DFT results

Task: estimate the DFT-r2SCAN result for Ba2Zn3In5 (Ibam, No. 72).
Answer: bulk modulus B 45 GPa

Task: estimate the DD-RSH-CAM with spin-orbit coupling result for KCu2VSe4 (Ama2, No. 40).
Answer: theoretical E_gap 2.16 eV

Q: What does DFT-r2SCAN give for PrRu3B2 (P6/mmm, No. 191)?
A: The lowest principal value of ρ_e-ph at 300 K from r2SCAN with any correction for spin-orbit interaction is 25.16 μΩ-cm.

Q: What does DFT-r2SCAN give for Sc2N (I41/amd, No. 141)?
A: The imaginary part of the interband dielectric function averaged over 800–2500 nm is 17.0, the mean absorption cross section per unit volume of a small sphere in water at wavelengths from 700 to 1350 nm is 10.4 μm² per μm³ and the mean absorption cross section per unit volume of a small sphere in water at wavelengths from 400 to 700 nm is 17.6 μm² per μm³.

Q: What does Boltzmann equation in r2SCAN+rVV10, with Mg's mass set to 112.4 give for chalcopyrite MgSiAs2 (temperature: 300, mass of: Mg, mass: 112.4)?
A: The relative coherence contribution to the lattice thermal conductivity at 300 K (BTE, r2SCAN, one element's mass changed) is 1.05 %, the Γ_4ph/Γ_total of heat-carrying phonons at 300 K (r2SCAN, BTE, mass of one element changed) is 8.9 %, the phonon mean free path at 50% cumulative lattice thermal conductivity at 300 K (BTE, r2SCAN, one element's mass changed) is 231.5 nm, the r2SCAN phonon thermal conductivity in the a direction at 300 K from Boltzmann transport theory with one element's mass artificially altered is 10.42 W/m·K, the r2SCAN lattice thermal conductivity κ_lat in the b direction at 300 K from the Boltzmann transport equation with one element's mass altered is 10.42 W/m·K and the κ_ph ∥ c (300 K, phonon BTE, DFT-r2SCAN, modified mass for one element) is 9.34 W/m·K.

Q: What does DFT-r2SCAN give for the (120) surface of Ta2Pd3Se8 (Pbam)?
A: The surface formation energy is 0.20 J m-2.

Task: estimate the evGW0 result for CaMgZnAs2 (P3m1, No. 156).
Answer: theoretical E_gap 1.86 eV

Q: What does DFT-HSE06 give for GdTa3O9 (P21/m, No. 11)?
A: The Λ_50 at 300 K (phonon BTE, HSE06) is 11.7 nm and the four-phonon scattering fraction for heat-carrying phonons at 300 K (BTE, HSE06) is 7.0 %.

Task: estimate the Meep, on r2SCAN+rVV10 with the gap of HSE06 result for Ba2PdO3 (Immm, No. 71).
Answer: wire-grid extinction ratio (ER) at λ = 248 nm 11.7 dB and transmission of the wire grid at 248 nm 66 %

Q: What does DFT-r2SCAN give for a (100)-oriented surface of ThSc4 (Cmmm, No. 65)?
A: The surface formation energy is 1.27 J m-2.

Q: What does AMSET without the carriers' screening of phonons (r2SCAN's bands fitted to HSE06's, with spin-orbit coupling) give for ZnInAsSe (R3m, No. 160)?
A: The polar optical phonon (POP) fraction of intrinsic hole scattering at 600 K is 92 %, the ratio of the maximum p-type power factor along the best axis to the worst-axis power factor at the same carrier concentration (AMSET, 600 K) is 7.3, the maximum p-type power factor along the best axis at 600 K from AMSET is 16.0 μW/(cm K²), the hole conductivity σ_p from AMSET (10¹⁹ holes/cm³, 600 K) is 59 S/cm and the hole drift mobility μ computed using AMSET at a carrier density of 10¹⁹ cm⁻³ and 600 K is 37 cm²/(V s).

Task: estimate the DFT-r2SCAN result for Tl6IO12 (R-3, No. 148).
Answer: bulk resistivity at room temperature 21.2 μΩ-cm

Task: estimate the G0W0 from r2SCAN result for beta-Si3N4.
Answer: theoretical smallest direct gap from G0W0 with spin-orbit coupling 7.00 eV and theoretical energy of the minimum direct gap above E_g in G₀W₀ with SO coupling 0.24 eV

Task: estimate the r2SCAN+rVV10 result for Cs2Pd3Se4 (Fmmm, No. 69).
Answer: formation energy per atom -0.86 eV/atom

In experiments on MgO (phase not stated), the static permittivity is 9.65 (298 K, 10 kHz to 1 MHz).
Task: estimate the DFT-HSE06 result for MgO (F-43m).
Answer: static dielectric constant κ 5.6

In experiments on CuGaTe2 (I-42d), the thermal conductivity is 6.7 W/(m K) (300 K, less the electrons' part, lattice part).
Task: estimate the Boltzmann equation in the hybrid HSE06 result for chalcopyrite CuGaTe2 (I-42d, No. 122) (temperature: 300).
Answer: direction-averaged lattice thermal conductivity κ_lat at 300 K from the HSE06 phonon BTE 9.93 W/m·K, HSE06-BTE phonon thermal conductivity at 300 K, minimised over all directions 9.77 W/m·K, HSE06 Boltzmann-transport lattice thermal conductivity anisotropy (highest/lowest direction) at 300 K 1.05, mean relative phonon linewidth at 300 K (BTE, HSE06) 1.06 % and relative coherence contribution to the lattice thermal conductivity at 300 K (BTE, HSE06) 1.24 %

Task: estimate the DFT-r2SCAN result for Mg2CdZn2S5 (Cmc21, No. 36).
Answer: ρ_calc 3.43 g/cm3, formation energy ΔE_cp relative to the most competing phases 17 meV atom⁻¹ and cohesion energy 3.43 eV/atom

Q: What does DFT-r2SCAN give for Sc6Fe2Cd (Immm, No. 71)?
A: The net magnetization is 0.14 μ_B/atom.

Task: estimate the G0W0 with spin-orbit coupling result for ordered Mg0.75Zn0.25Se (P-43m, No. 215).
Answer: theoretical E_gap 3.92 eV

Task: estimate the Boltzmann equation in r2SCAN, with Sn's mass set to 72.6 result for Ca3SnN3 (R-3, No. 148) (temperature: 300, mass of: Sn, mass: 72.6).
Answer: average lattice thermal conductivity at 300 K (BTE, r2SCAN) with the atomic mass of one element changed 4.36 W/m·K, maximum directional κ_L at 300 K from the r2SCAN phonon Boltzmann transport equation with one element's mass modified 4.78 W/m·K, r2SCAN BTE phonon thermal conductivity κ_ph in the direction of poorest heat conduction at 300 K, with one element assigned a different mass 3.52 W/m·K, lattice thermal conductivity anisotropy κ_max/κ_min at 300 K with one element's mass changed (BTE, r2SCAN) 1.36, isotopically pure average lattice thermal conductivity at 300 K (r2SCAN, BTE, one element's mass changed) 4.38 W/m·K and r²SCAN BTE mode-averaged phonon linewidth normalized by frequency at 300 K with mass substitution on one element 2.84 %

Task: estimate the DD-RSH-CAM result for NaLi3(NH2)4 (I-4, No. 82).
Answer: theoretical E_g^dir − E_g (DD-RSH-CAM) 0.16 eV

Q: What does DFT-r2SCAN give for MgCd2Te3 (Imm2, No. 44)?
A: The bulk modulus B is 39 GPa.

Task: estimate the DFT-r2SCAN result for MgAg3Al (P21/c, No. 14).
Answer: transport spin polarisation P_t (negative for minority spin) 0.00 %, lowest plasma frequency ω_p along any direction 5.33 eV, ω_p (maximum over directions) 6.32 eV, bulk resistivity times mean free path, ρ_0λ 13.4 10⁻¹⁶ Ω m², resistivity–mean free path product along the most favorable axis 12.2 10⁻¹⁶ Ω m² and ρλ along the worst axis 15.5 10⁻¹⁶ Ω m²

Task: estimate the DFT-HSE06 result for CdGaSbTe (R3m, No. 160) (temperature: 300).
Answer: HSE06 lattice thermal conductivity κ_lat in the c direction at 300 K from the phonon Boltzmann equation 6.92 W/m·K

Task: estimate the r2SCAN, from the optical spectrum result for Bi3MgO6 (R-3, No. 148).
Answer: Drude plasma frequency 0.85 eV

Q: What does an optimally tuned hybrid with spin-orbit coupling give for Mg3TeSe2 (Immm, No. 71)?
A: The theoretical E_gap is 2.07 eV.

Q: What does r2SCAN+U give for LiNiNbO4 (P4122, No. 91)?
A: The net magnetization is 0.00 μ_B/atom.

Q: What does DFT-r2SCAN give for a (10-11)-oriented surface of ScHfN2 (P63/mmc, No. 194)?
A: The surface formation energy is 2.09 J m-2.

Task: estimate the DFT-r2SCAN result for a (001)-oriented surface of AgIn2AsS2 (I-4m2, No. 119).
Answer: surface formation energy 0.26 J m-2

Q: What does r2SCAN+rVV10 give for HgZnTe2 (P-4m2)?
A: The net magnetization is 0.00 μ_B/atom.

Task: estimate the AMSET without the carriers' screening of phonons (r2SCAN's bands fitted to HSE06's, with spin-orbit coupling) result for AgCuCdSiTe4 (I-4, No. 82).
Answer: Seebeck coefficient calculated with AMSET at 600 K and an electron concentration of 10¹⁹ cm⁻³ -200 μV/K and intrinsic electron–polar-phonon scattering rate at 600 K 32.3 per ps

Q: What does G0W0 from r2SCAN (with r2SCAN's spin-orbit coupling added) give for Ta2Sb4O11 (P-1, No. 2)?
A: The theoretical smallest direct gap from G0W0 with spin-orbit coupling is 4.35 eV and the theoretical energy of the minimum direct gap above E_g in G₀W₀ with SO coupling is 0.00 eV.